First-principles data

ordered Ba0.5Sr0.5SeO3 in R-3, [1-100] axis strained uniaxially by +1.5%
functional: r2SCANh
calculated smallest direct gap: 5.774 eV

Al5C3N in P63mc, (10-10) in-plane biaxial strain of +3%
functional: evGW0@r2SCAN
calculated smallest direct gap: 2.484 eV

BiAgSBr2 in Cmcm
functional: DFT-LDA
calculated smallest direct gap: 0.382 eV

ZnMg3Cd2Te6 in P1
functional: HSE
calculated smallest direct gap: 2.381 eV

ordered Hf0.5Ti0.5SiC2 in P3m1
functional: HSE
calculated smallest direct gap: 1.835 eV
hole mass (harmonic mean over directions): 1.820 m_e

AlGa2PAs2 in Cm
functional: HSE
calculated smallest direct gap: 2.195 eV
hole mass (harmonic mean over directions): 0.210 m_e

NaO2Cl in C2/c, +1% uniaxial strain along [001], other dimensions held
functional: HSE
calculated smallest direct gap: 4.287 eV

2H-tungsten disulphide
functional: vdW-DF3-opt1
calculated smallest direct gap: 1.806 eV
observed: smallest direct gap 1.97 eV (spectroscopic ellipsometry)